Simulation summary

formula, space group, case, theory, volume [Å3/atom], experiment
barium lutetium tungsten oxide Ba2LuWO6, #225, -, PBEsol, 14.2, -
intermetallic EuAu, #63, -, PBEsol, 25.6, -
Zr2Ti2Ag, Cmmm, -, r2SCAN, 19.6, -
rock-salt YS, -, -, r2SCAN, 21.1, volume = 20.65 Å³/atom (diffraction)
intermetallic Ta2Ni3, #129, +0.5% (001) biaxial strain, r2SCAN, 13.6, -
strontium lead hafnium oxide SrPbHf2O6, #44, +1.5% (100) biaxial strain, MACE-MPA-0 (machine-learned potential), 14.4, -
Ge10Sn3SiC2, #8, -, PBEsol, 21.4, -
V2NiRh, Cmcm, +2% uniaxial strain along [100], PBEsol, 12.5, -
Ti3TaC2Si2, #25, -, r2SCAN, 13.8, -
intermetallic SrCd2Bi2, #164, -, PBEsol, 31.6, -
K2MnCl4Br2, I4/mmm, +1.2% uniaxial strain along [001], MACE-MPA-0 (machine-learned potential), 29.3, -
intermetallic RuIr3Co4, #12, ↑↑ spin arrangement, LDA, 12.0, -